First-principles data

When rock-salt germanium(II) sulfide (under an applied pressure of 2.5 GPa) is calculated with optB88-vdW, the mean atomic volume is 20.1 Å3/atom. Experimentally, GeS (Pnma) at ambient pressure has a volume of 20.54 Å³/atom (diffraction).

We ran PW91 on AlH4Tl [I4/mcm] (biaxial ε∥ = +4.5%, (001) plane) and found that its calculated Eg^dir is 0.278 eV.